Computed values

- NiNbB (space group P-62m, hexagonal), Hf incorporated on the Nb sublattice, 1 in 9: DFT (PBEsol) substitution energy E_sub -0.22 eV
- wurtzite BP, (10-10) slab, 8.3 Å film: HSE06@PBE ionization potential (IP) 5.56 eV
- Nb3MgO8 (space group Cm, monoclinic), Cl incorporated on the O sublattice (site 2 of 8), 12.5% Cl: DFT (r2SCAN) a 13.94 angstrom, lattice parameter b 3.852 angstrom, lattice constant c 6.649 angstrom, average distance from the dopant site to its 3 nearest neighbors 2.478 angstrom, relative change in volume per atom 6.415 %
- Ga2GeO5 (space group Pnnm, orthorhombic), Fe incorporated on the Ge sublattice, 1 in 4: hybrid DFT (HSE06) (remark: doubtful: it includes the strain energy of another functional's geometry) substitution energy E_sub 2.77 eV
- CdSr2TeO6 (space group C2/m, monoclinic), (0 1 0) slab, 5.7 Å film: HSEsol computed Eg 2.64 eV; vs expt.: bulk CdSr2TeO6 (P21/c): band gap = 3.8 eV (powder, diffuse reflectance)
- Ti2WCo3Ge3 (space group Amm2): DFT (r2SCAN) (remark: doubtful) average volume per atom 13.4 Å³/atom
- Au8CuIn2 (space group Immm), (001) surface, 11.8 Å film: DFT (PBEsol) vacuum work function 4.68 eV
- Li3AlGa2O6 (space group Cm): r²SCAN+D3(BJ) average volume per atom 10.3 Å³/atom
- TaNaO3 (space group Cmcm, orthorhombic), neutral O monovacancy (site 3 of 3), 40-atom cell: LC-ωPBE (remark: doubtful: the moment doesn't fit the electron count, so bands are partly filled on this k-mesh) computed widest band gap in the vicinity of the Fermi level 3.426 eV, computed E_LUMO − E_HOMO 0.000 eV, total spin moment ms of the cell 1.75 Bohr magnetons, maximum spin magnetic moment on a single atom 0.169 Bohr magnetons; vs expt.: undoped TaNaO3 (perovskite, Pnma): band gap = 4.0 eV (approximate)
- Ru2HfSi2 (space group I4/mmm, tetragonal), (1 0 0) slab, 8.1 Å film: hybrid DFT (HSE06) near-Fermi-level density of states (DOS, window half-width ≈ 0.2 eV) 0.337 states/eV per atom
- MgLa2Au3Ga4 (space group P-4m2), neutral Ga vacancy (site 3 of 3), 30-atom cell: DFT (r2SCAN) near-Fermi-level density of states (DOS, window half-width ≈ 0.4 eV) 0.487 states/eV per atom
- AgCu4Al3 (space group Pmma), Pb substituting for Ag, 1 in 4: WC near-Fermi-level density of states (DOS, window half-width ≈ 0.4 eV) 0.236 states/eV per atom
- RhLa3Se2, (001) slab, about 9 Å thick (on the ordered crystal's own axes): hybrid DFT (HSE06) near-Fermi-level density of states (DOS, window half-width ≈ 0.2 eV) 0.442 states/eV per atom
- Sn2NiFeNb2 (space group I-42d, tetragonal): MACE-MPA-0 (machine-learned potential) ΔEf -0.24 eV/atom
- θ-TaN: LAK computed Eg 0.00 eV; vs expt.: TaN (ε, hexagonal B35): band gap = 0 eV (a metal, no gap)
- Ga5N2P2Sb (space group Cm, monoclinic), neutral Ga monovacancy (site 3 of 5), 30-atom cell, from the pure elements: DFT (LDA) (remark: doubtful: it includes the strain energy of another functional's geometry) formation energy E_f 2.72 eV
- ordered Ga0.4Al0.6As (space group Cm, monoclinic), (0 1 0) slab, 6.0 Å film: vdW-DF3-opt2 (remark: doubtful: it includes the strain energy of another functional's geometry) γ_surf 0.87 J/m²
- Ti3CN2 (space group P4/nmm), (100) surface, 9.0 Å film: BEEF-vdW vacuum work function 3.60 eV
- chalcopyrite InAgS2 (space group I-42d, tetragonal): DFT (r2SCAN) G_VRH 14.97 GPa, E_Hill 41.43 GPa, elastic stiffness constant C11 71.17 GPa, elastic stiffness constant C12 53.62 GPa, elastic stiffness constant C13 53.56 GPa, elastic stiffness constant C33 69.59 GPa
- Ca4Sn3GeN8 (space group R-3m): hybrid DFT (HSE06) computed widest band gap in the vicinity of the Fermi level 2.558 eV, computed E_LUMO − E_HOMO 2.558 eV
- ZnAgAsO4 (space group I-4, tetragonal), (1 0 0) slab, 12.4 Å film: DFT (r2SCAN) EA 5.27 eV
- Ti2V2O7 (space group C2/m, monoclinic), (0 1 0) slab, 12.8 Å film: DFT (r2SCAN) mean nearest-neighbour distance 1.836 angstrom, film thickness (nucleus to nucleus) 11.97 angstrom, smallest interatomic separation 1.781 angstrom
- Cs2NaLiTeSe (space group I212121): DFT (PBEsol) theoretical density 4.111 g/cm^3, mean nearest-neighbour distance 3.152 angstrom, a 7.055 angstrom, lattice parameter b 7.093 angstrom, lattice constant c 16.22 angstrom, average distance d_avg from Te to the 4 nearest atoms 3.016 angstrom
- Sc3Te4 (space group Cmmm): hybrid DFT (HSE06) near-Fermi-level density of states (DOS, window half-width ≈ 0.4 eV) 0.317 states/eV per atom